DFT results

HSE06 run on Ti2Fe3As2 (space group R3m) finished: formation energy from the elements = -0.2 eV per atom
N12 run on Co4GaInNb4 (space group Pmc21), 2 + 2 superlattice finished: D(E) averaged from about 0.4 eV below to about 0.4 eV above EF = 0.682 states/eV per atom
PET-OMat-S (machine-learned potential) run on HfNZnZr (space group C2/m), 2 + 2 superlattice finished: volume = 15 Å³ per atom
r2SCAN run on Co4SnU (space group F-43m) (remark: doubtful: it includes the strain energy of another functional's geometry) finished: formation energy from the elements = 0.1 eV per atom
RPA@PBEsol run on CdI2-type Te2Zr (remark: doubtful: it includes the strain energy of another functional's geometry) finished: formation energy from the elements = -1.0 eV per atom [measured: formation enthalpy -294.1 kJ/mol (powder, 298.15 K, fluorine combustion calorimetry)]
rSCAN run on Ba2MoO8W (space group I-4), 1 + 1 superlattice (remark: doubtful: the result may have an error that comes from the set-up or the analysis) finished: electron effective mass = 2.28 m₀
PET-MAD-S 1.6 (machine-learned potential) run on Se2Si (space group I-42d) finished: B0 = 26 GPa
AM05 run on InS6Sc3 (space group R3) (remark: doubtful: it includes the strain energy of another functional's geometry) finished: formation energy from the elements = -1.6 eV per atom
mBEEF run on CdHgSTe (space group R3m) finished: formation energy from the elements = -0.3 eV per atom
r2SCAN run on FeMnZn2Zr4 (space group Pmma), 2 + 2 superlattice finished: volume = 17 Å³ per atom
r2SCAN run on RbHSO3 (space group P-1) finished: volume = 15 Å³ per atom
HSE06 run on chalcopyrite AlCuTe2 finished: theoretical energy band gap = 2.2 eV [measured: band gap 2.06 eV (chalcopyrite, 300 K)]
PBEsol run on AgIn2Ni (space group P-6m2) finished: volume = 18 Å³ per atom
TM run on Fe2MoTa4W (space group P4/mmm), 1 + 1 superlattice finished: theoretical energy band gap = 0.0 eV
HSE06 run on Sc2Zr3Ti3P4 (space group Pmm2), 1 + 1 superlattice finished: volume = 17 Å³ per atom
r2SCAN+rVV10 run on BCCr4 (space group P4/nbm), 1 + 1 superlattice finished: formation energy from the elements = 0.0 eV per atom
PET-OMat-S+D3(BJ) (machine-learned potential) run on MgO2Zn (space group P3m1), 3 + 3 superlattice finished: B0 = 125 GPa
PET-OMat-S (machine-learned potential) run on HfNi4Hg (space group F-43m) finished: formation energy from the elements = -0.3 eV per atom
PBEsol run on La2O2STe (space group Aem2), 2 + 2 superlattice finished: theoretical energy band gap = 0.0 eV
AM05 run on rocksalt MgSe (space group Fm-3m) finished: volume = 21 Å³ per atom
HSE06 run on CaMgTaN3 (space group C2) finished: formation energy from the elements = -1.2 eV per atom
PBEsol run on CrCu2In (space group Fm-3m) finished: volume = 14 Å³ per atom
PET-OMat-S (machine-learned potential) run on Ir2Rh2TaTiZn2 (space group P-4m2), 2 + 2 superlattice finished: volume = 15 Å³ per atom
PBEsol+DMFT run on GaNiV6 (space group P-4m2), 2 + 2 superlattice finished: largest screened d-shell local moment in the paramagnetic phase = 0.368 μ_B, highest instantaneous on-site magnetic moment of the d electrons = 1.937 μ_B, quasiparticle mass enhancement 1/Z = 1.374